First-principles data

[HSE06] MoZr2B6 (space group P6/mmm, #191): calculated bandgap energy = 0.00 eV
[PBEsol] NaPtPS4 (space group I4/mcm), at 1.5 GPa: min. optical phonon freq. at Γ (imag. as negative) = 56.09 1/cm, one-third of the trace of the high-frequency dielectric tensor = 6.127, long-wavelength refractive index n∞ averaged over polarisation directions = 2.475
[PBEsol] Ge9C (space group R3m), +1.6% uniaxial strain along [0001]: calculated bandgap energy = 0.00 eV
[HSE06] KRbLaBiSe4 (space group P2/m): calculated Eg^dir = 2.535 eV
[r2SCAN+D3(BJ)] GaIn3TeSeS2 (space group Cm, #8): ρ_calc = 4.949 g/cm^3, mean distance to the closest neighbouring atom = 2.512 Å, unit cell dimension a = 17.02 Å, lattice constant b = 3.974 Å, cell length c = 6.838 Å, conventional unit cell angle β = 96.56 degrees
[PBEsol+DMFT] Rh2FeHf3 (space group P4/mmm, #123): largest long-lived d-shell local moment in the paramagnetic state = 0.723 Bohr magnetons, largest instantaneous d-shell moment m_inst = 1.800 Bohr magnetons, quasiparticle mass renormalisation = 1.562
[PET-MAD-S 1.6 (machine-learned potential)] AgAuPtTi (space group I-4m2, #119): ΔEf = -0.42 eV atom⁻¹
[MACE-MPA-0 (machine-learned potential)] Ti3Mg2 (space group R-3m) (remark: without LO-TO splitting): highest Γ-point phonon frequency = 276 1/cm
[PBEsol] SnO2 (space group P3221): volume = 16.5 Å³/atom [experimental value: SnO2 (P42/mnm): volume = 11.91 Å³/atom (diffraction)]
[r2SCAN+D3(BJ)] Ge3S2Se4 (space group P-3m1, #164): min. optical phonon freq. at Γ (imag. as negative) = 20.18 1/cm
[PBEsol] PbSnIn8 (space group C2/m, #12), -2.4% (010) biaxial strain: density of states within about 0.2 eV of the Fermi energy = 0.459 states/eV per atom, mean in-plane stress (negative in compression) = -0.476 GPa
[LMBJ] AgAlTe2 (space group I-42d), +0.8% biaxial strain in the (110) plane: calculated bandgap energy = 1.93 eV [experimental value: unstrained AgAlTe2 (chalcopyrite, I-42d): band gap = 2.35 eV]
[PBEsol] PbLi2GeS4 (space group I-42m, #121), constrained to the Li2PbGeSe4 lattice: calculated bandgap energy = 2.05 eV [experimental value: unstrained PbLi2GeS4 (I-42m): band gap = 2.41 eV]
[r2SCAN] Zn2HgCdS4 (space group R3m, #160): min. optical phonon freq. at Γ (imag. as negative) = 24.76 1/cm
[PBEsol] In4AuPd2 (space group C2/m, #12): cell length c = 9.818 Å, ρ_calc = 9.755 g/cm^3, mean distance to the closest neighbouring atom = 2.725 Å, conventional unit cell angle β = 104.3 degrees, shortest Au nearest-neighbour distance = 2.761 Å, longest Au bond length in the first coordination shell = 2.849 Å
[PBEsol] Ag3Hg2 (space group C2/m, #12): calculated bandgap energy = 0.00 eV
[MACE-MPA-0 (machine-learned potential)] CdAu (space group Pnma, #62): min. optical phonon freq. at Γ (imag. as negative) = 39.55 1/cm
[r2SCAN] AlCuPd2 (space group P4/mmm, #123): (ρλ)_ab = 21.82 10⁻¹⁶ Ω m², c-axis resistivity–mean free path product = 12.39 10⁻¹⁶ Ω m²
[DD-RSH-CAM] ZrNa2O3 (space group C2/c, #15), constrained to the Na2TiO3 lattice: calculated bandgap energy = 7.59 eV
[PBEsol] BeGeN2 (space group I-42d), -0.8% biaxial strain in the (100) plane: energy difference ΔE with respect to the unstrained lattice = 1.514 meV per atom, mean in-plane stress (negative in compression) = -2.837 GPa
[PBEsol] Sn4Co2Pd (space group R-3m, #166): volume = 18.5 Å³/atom
[r2SCAN+rVV10] WSnS2Te2 (space group P3m1, #156): ΔEf = -0.23 eV atom⁻¹
[HSE06] CuPt2Pd (space group P4/mmm, #123): volume = 14.3 Å³/atom
[rVV10] PtReHfSe6 (space group P3m1, #156): ΔEf = -0.49 eV atom⁻¹